Calculated properties

- Nb2Ru (No. 164): MACE-MPA-0 (machine-learned potential) cell volume per atom 16.6 Å^3/atom
- K3BrI2 (No. 44): r2SCAN meta-GGA cell volume per atom 57.9 Å^3/atom
- titanium (No. 191): OFR2 cell volume per atom 16.7 Å^3/atom; vs experiment: Ti (P63/mmc): volume 17.64 Å³/atom (diffraction)
- Fe2Ni (No. 63): DFT (PBEsol) cell volume per atom 10.9 Å^3/atom
- FeCo2Ni2Pt (Cm): PET-OMat-S (machine-learned potential) cell volume per atom 11.9 Å^3/atom
- MgTi2Pt4Zn (R-3m): r2SCAN+SOC cell volume per atom 15.2 Å^3/atom
- Pb4SnSe3Te2 (No. 107), -2% biaxial strain in the (001) plane: GFN1-xTB (tight binding) cell volume per atom 25.9 Å^3/atom
- Cd3Mg3S2Te4 (No. 156): PET-OMat-S (machine-learned potential) cell volume per atom 31.6 Å^3/atom
- Ti4CoS8 (No. 12): r2SCAN meta-GGA (remark: doubtful) cell volume per atom 17.7 Å^3/atom
- CdAs2 (I4122), +2% biaxial strain in the (110) plane: r2SCAN meta-GGA cell volume per atom 26.2 Å^3/atom
- Sr2Ca2As2Se (No. 139), at 1 GPa: HSE06 hybrid DFT cell volume per atom 31.4 Å^3/atom
- zinc oxide (No. 156), +1.2% biaxial strain in the (0001) plane: BLYP cell volume per atom 12.8 Å^3/atom; vs experiment: unstrained ZnO (P63mc): volume 11.90 Å³/atom (293 K, diffraction)
- tungstenite (tungsten disulfide) (No. 194): HSE06+D3 cell volume per atom 18.0 Å^3/atom; vs experiment: volume 17.68 Å³/atom (diffraction)
- Zn2PN3 (Cmc21): r2SCAN meta-GGA cell volume per atom 10.4 Å^3/atom
- ordered In0.8Al0.2P0.8Sb0.2 (No. 160), -1% uniaxial strain along [0001]: DFT (PBEsol) cell volume per atom 25.9 Å^3/atom
- β-Fe2PO5 (I41/amd): DFT (PBEsol) (remark: not the ground state) cell volume per atom 11.2 Å^3/atom; vs experiment: volume 11.08 Å³/atom (293 K, diffraction)